Calculated properties

* Al1 O3 V1 (P2<sub>1</sub>/m, monoclinic), (1 0 0) surface, 14.7 Å slab: DFT-r2SCAN (remark: not the ground state) electron affinity (EA) 4.13 eV
* Co5 Rh2 Ru3 (P3m1, trigonal): DFT-PBEsol (remark: doubtful) density of states within about 0.4 eV of the Fermi energy 1.144 states/eV per atom, degree of spin polarisation around E<sub>F</sub> -6.84 %, maximum spin magnetic moment on a single atom 1.747 μB
* Co1 Pd1 Pt1 V1 (I-4m2, tetragonal), (1 0 0) surface, 3.7 Å slab: DFT-PBEsol (remark: doubtful) mean nearest-neighbour (NN) spacing 2.455 Å, film thickness (nucleus to nucleus) 2.585 Å, shortest interatomic distance d<sub>min</sub> 2.391 Å
* Co1 H2 O2 (P-3m1, trigonal), 2D sheet, 4L: rev-vdW-DF2 density of states within about 0.2 eV of the Fermi energy 0.901 states/eV per atom, degree of spin polarisation around E<sub>F</sub> -99.87 %, maximum spin magnetic moment on a single atom 2.611 μB
* MoO3-II (P21/m): BEEF-vdW calculated widest DOS gap near the Fermi level E<sub>F</sub> 2.051 eV, calculated gap between the highest occupied and lowest unoccupied levels 2.051 eV [experimental value: MoO3 (orthorhombic alpha-MoO3, Pnma): band gap 3.2 eV]
* Au1 Y3 Zn2 (P-3m1, trigonal), (11-20) surface, 10.0 Å slab: DFT-HSE06 WF 3.51 eV
* Al5 Se8 (F-43m, cubic), (0 0 1) surface, 15.6 Å slab: TM density of states within about 0.2 eV of the Fermi energy 0.334 states/eV per atom
* Ga6 Ni5 (C2/m, monoclinic): DFT-r2SCAN density of states within about 0.4 eV of the Fermi energy 0.401 states/eV per atom
* Al6 Cu1 Ti1 (P4/mmm, tetragonal), Ti<sub>Cu</sub><sup>×</sup>, 32-atom cell, μ<sub>i</sub> = μ<sub>i</sub>(pure element): DFT-r2SCAN defect formation enthalpy ΔH<sub>f</sub> -1.79 eV
* Cl1 H2 Hg1 N1 (Pmma, orthorhombic), H<sub>i</sub><sup>×</sup>, 40-atom cell, μ<sub>i</sub> = μ<sub>i</sub>(pure element): PBEsol+D3(BJ) (remark: doubtful: it includes the strain energy of another functional's geometry) defect formation enthalpy ΔH<sub>f</sub> 0.56 eV
* Al2 Au4 La1 Zn1 (R-3m, rhombohedral): DFT-HSE06 density of states within about 0.4 eV of the Fermi energy 0.337 states/eV per atom
* MgIr2O6 (P42/mnm), (001) surface, 9.3 Å film: DFT-PBEsol WF 5.70 eV
* Al1 Cu1 Ir1 Ni1 (F-43m, cubic), (1 1 0) surface, 8.2 Å slab: BEEF-vdW density of states within about 0.2 eV of the Fermi energy 0.670 states/eV per atom
* CaCo4In6 (I-42m): DFT-PBEsol atomic volume 18.9 A^3/atom
* Ni3 O8 Sb1 Zn2 (R-3m, rhombohedral): r2SCAN+rVV10 (remark: not the ground state) density of states within about 0.4 eV of the Fermi energy 0.191 states/eV per atom, degree of spin polarisation around E<sub>F</sub> 95.25 %, maximum spin magnetic moment on a single atom 1.447 μB
* Cu1 Ga1 Mn4 Se8 (I-4m2, tetragonal), V<sub>Se</sub><sup>×</sup> (next to 1 Cu and 3 Mn), 28-site supercell: DFT-PBEsol average outward relaxation of the first-neighbor shell around the defect 0.411 Å, largest displacement of a host atom 0.754 Å
* Cd3 Pb1 Se2 Te2 (Amm2, orthorhombic): DFT-PBEsol ΔE<sub>f</sub> -0.39 eV per atom
* KTaO3 (Pm-3m), Rh substituting for Ta, 1 in 8: DFT-r2SCAN net spin magnetic moment per cell 2 μB, maximum spin magnetic moment on a single atom 0.968 μB
* Ba1 La2 S4 (I-42d, tetragonal): DFT-HSE06 calculated widest DOS gap near the Fermi level E<sub>F</sub> 3.033 eV, calculated gap between the highest occupied and lowest unoccupied levels 3.033 eV
* Ni1 Zr8 (I4/mmm, tetragonal): AM05 density of states within about 0.4 eV of the Fermi energy 1.479 states/eV per atom
* Al1 Cu2 Se2 Te1 (Cmc2<sub>1</sub>, orthorhombic), (1 1 0) surface, 11.9 Å slab: DFT-r2SCAN surface energy per unit area 0.44 J/m2
* stannite-type Cu<sub>2</sub>ZnSiTe<sub>4</sub>, Nb<sub>Zn</sub>, 1-in-4 replacement: r2SCAN+D3(BJ)-ATM (remark: doubtful: the moment doesn't fit the electron count, so bands are partly filled on this k-mesh) calculated gap between the highest occupied and lowest unoccupied levels 0.000 eV
* Ba4 In2 Zn1 (I4/mmm, tetragonal), Pb<sub>In</sub>, 1-in-8 replacement: HSE12s density of states within about 0.4 eV of the Fermi energy 0.821 states/eV per atom
* Au1 Sb1 Sn2 (R3m, rhombohedral), V<sub>Au</sub><sup>×</sup>, 28-atom cell, μ<sub>i</sub> = μ<sub>i</sub>(pure element): DFT-r2SCAN (remark: doubtful) defect formation enthalpy ΔH<sub>f</sub> 0.54 eV